Computed values

MnFePd2 (P4/mmm) by PBE (remark: not the ground state) → cell volume per atom 14.5 A^3/atom
GdRu2Si2 (I4/mmm) by r²SCAN → cell volume per atom 16.8 A^3/atom
α-calcium fluoride, +3% strain applied along the [001] axis by PET-OMat-S (machine-learned potential) → cell volume per atom 14.2 A^3/atom; vs measured: unstrained CaF2 (Fm-3m): volume = 13.59 Å³/atom (298 K, diffraction)
Eu2Hg2Mg (P4/mbm) by PBE+U → cell volume per atom 31.1 A^3/atom
FeMnNi9Pd (P4mm) by SCAN → cell volume per atom 11.1 A^3/atom
4H-SnSe2 (P63mc) by MACE-MPA-0+D3(BJ) (machine-learned potential) → cell volume per atom 26.0 A^3/atom; vs measured: SnSe2 (P-3m1): volume = 25.64 Å³/atom (diffraction)
Ge2S5Sc2 (P-3m1) by rev-vdW-DF2 → cell volume per atom 20.7 A^3/atom
Ge2Si3Sn (P3m1), (10-10)-plane biaxial strain: +1.2% by PBEsol → cell volume per atom 23.4 A^3/atom
HfSi4Ti3 (Pmmm) by PBEsol → cell volume per atom 14.9 A^3/atom
Ni3Cu3Sn2 (R3m), at 10 GPa by PET-OMat-S (machine-learned potential) → cell volume per atom 12.8 A^3/atom
AlCo6Mo (P-6m2), (11-20)-plane biaxial strain: +1.6% by PBE → cell volume per atom 11.7 A^3/atom
NiRuSi2 (P4/mmm), at 6 GPa by PBEsol → cell volume per atom 11.4 A^3/atom
Ge3Pt4Si (Pm), (001)-plane biaxial strain: +2% by r²SCAN → cell volume per atom 16.4 A^3/atom
AlIn2N3 (P-3m1), at 4 GPa by PBE → cell volume per atom 11.3 A^3/atom
VCr3Si4 (R3) by PBEsol → cell volume per atom 12.0 A^3/atom
Al5InSb6 (P31m) by r²SCAN → cell volume per atom 30.3 A^3/atom
O2SnZn (P4/nmm) by MACE-MPA-0 (machine-learned potential) → cell volume per atom 17.2 A^3/atom
TiAlSc2O6 (R32) by PBE → cell volume per atom 11.9 A^3/atom
Ga3InTe4 (P3m1) by PET-OMat-S+D3(BJ) (machine-learned potential) → cell volume per atom 31.1 A^3/atom
Sc5Al3N8 (P2/m) by MACE-MPA-0 (machine-learned potential) → cell volume per atom 10.4 A^3/atom
Fe3Ni5 (Pmm2), (001)-plane biaxial strain: -1% by MEAM (force field) → cell volume per atom 11.3 A^3/atom
Ga4N3P (P-43m), (111)-plane biaxial strain: -2% by GFN1-xTB (tight binding) → cell volume per atom 14.8 A^3/atom
H6Na2Pt (Fm-3m) by vdW-DF → cell volume per atom 11.4 A^3/atom
AlGa2O6Sc (P4/mmm), at 9 GPa by MACE-MPA-0 (machine-learned potential) → cell volume per atom 11.2 A^3/atom
black arsenic, at 1 GPa by PBE+D3(BJ) → cell volume per atom 21.1 A^3/atom; vs measured: As (Cmce) at ambient pressure: volume = 22.13 Å³/atom (diffraction)
wurtzite GaP (P63mc), +1% biaxial strain in the (0001) plane by GFN1-xTB (tight binding) → cell volume per atom 22.9 A^3/atom; vs measured: unstrained GaP (F-43m): volume = 20.24 Å³/atom (diffraction)
tungsten sulfoselenide (P-3m1), -1.2% strain applied along the [1-100] axis by PET-OMat-S+D3(BJ) (machine-learned potential) → cell volume per atom 18.6 A^3/atom
Lu3PbS4 (Pm-3m) by SevenNet-0 (machine-learned potential) → cell volume per atom 21.5 A^3/atom
NiSe4V (Cmmm), at 5 GPa by PET-OMat-S (machine-learned potential) → cell volume per atom 19.0 A^3/atom
Ca2SnGeF8 (P4mm) by rVV10 → cell volume per atom 14.3 A^3/atom
CsCl-type YZn by PBE → cell volume per atom 22.9 A^3/atom; vs measured: volume = 22.90 Å³/atom (diffraction)
Al3As8Ga5 (P3m1), P3m1 ordered phase, 38% dissimilar pairs by PBE → cell volume per atom 23.7 A^3/atom